With DFT-HSE06, we obtain for FrKTiCl₆ [F4̄3m, No. 216] (remark: without LO-TO splitting) a highest zone-center phonon of 329 cm⁻¹.
Calculations on MgZrIn₆ [P4/mmm, No. 123] with DFT-r2SCAN yield a lattice constant a of 6.467 Å, a lattice constant c of 4.402 Å, a density of 7.257 g/cm³ and a mean distance to the nearest neighbour of 3.168 Å.
Calculations on ZrAgSn [F4̄3m, No. 216] with DFT-PBEsol yield a formation energy of -0.14 eV per atom.
Calculations on Ga8PAs5Sb2 [R3m] with DFT-HSE06 yield a theoretical smallest direct gap of 0.361 eV and a hole mass (harmonic mean over directions) of 0.154 m_e.
With DFT-r2SCAN, we obtain for Zn₄SSe₃ [P3m1, No. 156] a volume of 21.9 Å³ per atom.
With LDA (VWN), we obtain for Ir7In [Fm-3m] a density of states within about 0.2 eV of the Fermi level of 0.769 states/eV per atom.
Calculations on YSc₂S₃ [P3̄m1, No. 164] with DFT-PBEsol yield a volume of 18.1 Å³ per atom.
With optB86b-vdW, we obtain for CoTlSi [P2₁/m, No. 11] (remark: doubtful: it relaxed to a cell whose proportions differ from the given one's by over 8%) a formation energy of 0.01 eV per atom.
Calculations on BiTlSe₃ [R3m, No. 160] with vdW-DF2 (remark: without LO-TO splitting) yield a highest zone-center phonon of 143 cm⁻¹.
In the lab, unstrained LiO (P63/mmc) shows an optical gap of 3.0 eV (powder, 295 K, UV/Vis diffuse reflectance). Calculations on Föppl-structure lithium peroxide ((112̄0) biaxial strain, ε = +1%) with DFT (LDA) yield a theoretical band gap of 2.05 eV.
With rev-vdW-DF2, we obtain for Y₃Zn₂Si [P4/mmm, No. 123] (remark: doubtful: it includes the strain energy of another functional's geometry) a formation energy of -0.46 eV per atom.
With DFT-PBEsol, we obtain for Zn₃In [R3̄m, No. 166] a volume of 17.3 Å³ per atom.
With PET-MAD-S 1.6 (machine-learned potential), we obtain for BaYPd2Ga2 [P-3m1] a shear modulus (Hill average) of 21.29 GPa, a Young's modulus (Hill average) of 57.41 GPa, an elastic constant C11 of 108.5 GPa, an elastic constant C12 of 54.94 GPa, an elastic constant C13 of 48.47 GPa and an elastic constant C33 of 68.17 GPa.
With DFT-HSE06, we obtain for Zn₃HgS₂Se₂ [C2, No. 5] an electron effective mass of 0.14 electron masses.
Calculations on La2AgCd3 [P-6m2] with DFT-r2SCAN yield a resistivity times mean free path, ρλ (along c) of 12.86 10⁻¹⁶ Ω m².
With PET-MAD-S 1.6+D3(BJ) (machine-learned potential), we obtain for Al₄TeSeS₂ [R3m, No. 160] a bulk modulus of 29 GPa.
With SevenNet-0 (machine-learned potential), we obtain for Ga₂AlP₂As [Imm2, No. 44] a lowest optical phonon at the zone centre (negative if imaginary) of 100.7 cm⁻¹.
When Al0.5In0.5P (alloy, F-43m) is measured, the smallest direct gap is 2.61 eV (film, 6e+17 carriers per cm³, p-type cladding layer in laser structure, photoreflectance). With MS-PBEl, we obtain for InAlP2 [I-42d] a theoretical smallest direct gap of 2.057 eV.
Calculations on Hf₄IrAu [P4/mmm, No. 123] with DFT-PBEsol yield a volume of 19.1 Å³ per atom.
With DFT (LDA), we obtain for ZnCd₂SeTe₂ [P3m1, No. 156] a bulk modulus of 50 GPa.
With DFT-PBEsol, we obtain for Hg2Tl4Cl3F [C222] a volume of 31.4 Å³ per atom.
With DFT-PBEsol, we obtain for MgCdZn₂Te₄ [R3m, No. 160] a lowest optical phonon at the zone centre (negative if imaginary) of 26.33 cm⁻¹.
With LAK, we obtain for Mn₃Ru [Pm3̄m, No. 221] (remark: doubtful) a mean Fermi velocity of 3.363 10⁵ m/s.
With vdW-DF-cx, we obtain for BaLaHf2O6 [P4/mmm] (remark: doubtful: it includes the strain energy of another functional's geometry) a formation energy of -3.55 eV per atom.